| formula | symmetry | system | expt. | method | remark | result |
|---|---|---|---|---|---|---|
| Sn₂RbKO₃ | R-3m, #166 | - | - | PBEsol | - | length of lattice vector a 6.048 Å; length of lattice vector c 14.65 Å; mass density 4.403 g/cm3; mean distance to the closest neighbouring atom 2.324 Å |
| Nb2WMoS8 | Cm | -4.5% uniaxial strain along [001] | - | PBE+D3(BJ) | - | longest S bond length in the first coordination shell 2.445 Å; mean ε_trans 0.794 % |
| PbTiSr₂O₆ | I4/m, #87 | - | - | PBE | doubtful: it includes the strain energy of another functional's geometry | E_f -2.4 eV atom⁻¹ |
| GaCaLi | P-6m2, #187 | on the lattice of LiCaSn | - | PET-OMat-S (machine-learned potential) | without LO-TO splitting | highest-frequency Γ mode without LO–TO splitting 292 cm-1 |
| Ag₂F₃ | R-3c, #167 | - | - | PBEsol | - | E_f -1.0 eV atom⁻¹ |
| ordered Si₀.₅Ge₀.₂₅Sn₀.₂₅ | P3m1, #156 | +2.25% uniaxial strain along [11-20] | - | PBE | - | length of lattice vector a 4.122 Å; length of lattice vector c 6.782 Å; mass density 4.062 g/cm3; mean distance to the closest neighbouring atom 2.490 Å; shortest center-to-vertex distance in the Sn coordination polyhedron 2.569 Å; longest Sn bond length in the first coordination shell 2.631 Å |
| SnCs₂I₆ double perovskite | - | - | volume = 43.67 Å³/atom (293 K, diffraction) | PBEsol | - | average volume per atom 43 Å3/atom |
| TiWC | P3m1 | - | - | SevenNet-0 (machine-learned potential) | - | isotropic shear modulus μ (Hill approximation) 94.07 GPa; Young's modulus (Voigt–Reuss–Hill average) 247.6 GPa; C11 376.2 GPa; C12 142.5 GPa; C13 146.9 GPa; C33 392.4 GPa |
| Sn3S5Se | P3m1 | - | - | LDA | - | computed smallest valence-to-conduction band gap at the same k-point 1.160 eV |
| GeS | - | sheet, -1.2% biaxial strain in its plane | - | WC | - | electron affinity χ 3.4 eV |
| LiKH₂Se₂ | P-4m2, #115 | - | - | r²SCAN | doubtful | hole effective mass (harmonic mean over directions) 1.047 m_e |
| Mn₃Si | Fm-3m, #225 | - | volume = 11.67 Å³/atom (diffraction) | SevenNet-l3i5 (machine-learned potential) | - | average volume per atom 11 Å3/atom |
| ordered Hf₀.₅Zr₀.₅O₂ | P-4m2, #115 | - | - | PBE | doubtful: it includes the strain energy of another functional's geometry | E_f -3.4 eV atom⁻¹ |
| Nb₃SnPb₂O₉ | P-3m1, #164 | - | - | PBEsol | without LO-TO splitting | highest-frequency Γ mode without LO–TO splitting 670 cm-1 |
| TaBGe₂ | R3m, #160 | - | - | PBE | - | average volume per atom 16 Å3/atom |
| MoAg | Cmmm | -2.4% biaxial strain in the (100) plane | - | PBE | - | average DOS within approximately ±0.2 eV of the Fermi level 0.710 states/eV per atom; mean Fermi speed 5.639 10⁵ m/s; avg. in-plane stress (+ = tension) -0.845 GPa |
| quadruple perovskite Ti₄Cu₃CaO₁₂ | - | +0.75% biaxial strain in the (001) plane | Ti4Cu3CaO12 (Im-3): ordered moment = 0.796 μB (for Cu, at 2 K, by neutron diffraction, on a single crystal) | PBE | - | maximum site-projected spin moment 0.559 μB; E(ε) − E(0) 1.312 meV/atom; avg. in-plane stress (+ = tension) 3.010 GPa |
| CdSnO₂ | P4mm, #99 | - | - | r²SCAN+rVV10 | - | hole effective mass (harmonic mean over directions) 0.706 m_e |
| Co₃Ru | Cmmm, #65 | - | - | WC | - | average DOS within approximately ±0.2 eV of the Fermi level 1.588 states/eV per atom; mean Fermi speed 2.664 10⁵ m/s; spin polarization P close to the Fermi level -25.13 %; maximum site-projected spin moment 1.681 μB |
| wurtzite GaAs | P6₃mc, #186 | - | GaAs (F-43m): shear modulus = 46.6 GPa, Young's modulus = 123 GPa | MACE-MPA-0 (machine-learned potential) | - | isotropic shear modulus μ (Hill approximation) 31.76 GPa; Young's modulus (Voigt–Reuss–Hill average) 82.08 GPa; C11 110.8 GPa; C12 50.29 GPa; C13 32.55 GPa; C33 140.6 GPa |
| Ge₂Si₉C | P3m1, #156 | +0.8% biaxial strain in the (0001) plane | - | PBE+D3 | - | average DOS within approximately ±0.4 eV of the Fermi level 0.078 states/eV per atom; E(ε) − E(0) 1.602 meV/atom; avg. in-plane stress (+ = tension) 1.635 GPa |
| CdZnBe₁₀O₁₂ | P1, #1 | +3% biaxial strain in the (010) plane | - | PBE | - | computed bandgap energy 3.0 eV |
| Cr₂SbTe | P-6m2, #187 | +1.2% biaxial strain in the (0001) plane | - | PBEsol | - | average volume per atom 20 Å3/atom |
| AlB2N3 | Fmm2 | - | - | rVV10 | - | hole effective mass (harmonic mean over directions) 1.149 m_e |
| ZnO | - | sheet | - | PBEsol | - | VBM depth below vacuum 4.2 eV |
| Zn₂HgCdSe₄ | P3m1, #156 | +1% biaxial strain in the (0001) plane | - | PET-OMAD-S (machine-learned potential) | - | average volume per atom 26 Å3/atom |
| K₂SbNbO₆ | Pm, #6 | +1.5% shear strain between [100] and [010] | - | r²SCAN | - | E(ε) − E(0) 1.187 meV/atom; tangential stress 1.597 GPa |
| GaInCu₂O₄ | P-3m1, #164 | - | - | PBE | - | length of lattice vector a 3.178 Å; length of lattice vector c 11.65 Å; mass density 6.120 g/cm3; mean distance to the closest neighbouring atom 1.923 Å |
| CuCs₂F₆ | Fm-3m, #225 | - | volume = 19.41 Å³/atom (diffraction) | PET-OMat-S (machine-learned potential) | - | average volume per atom 21 Å3/atom |
| MoW₂S₆ | - | sheet | - | PBE+rVV10L | - | VBM depth below vacuum 5.8 eV |
| SnHfSrBaO₆ | P4/nmm, #129 | - | - | SevenNet-0 (machine-learned potential) | without LO-TO splitting | highest-frequency Γ mode without LO–TO splitting 793 cm-1 |
| ordered Mo₀.₅W₀.₅N | P-6, #174 | - | - | PBE | - | computed bandgap energy 0.0 eV |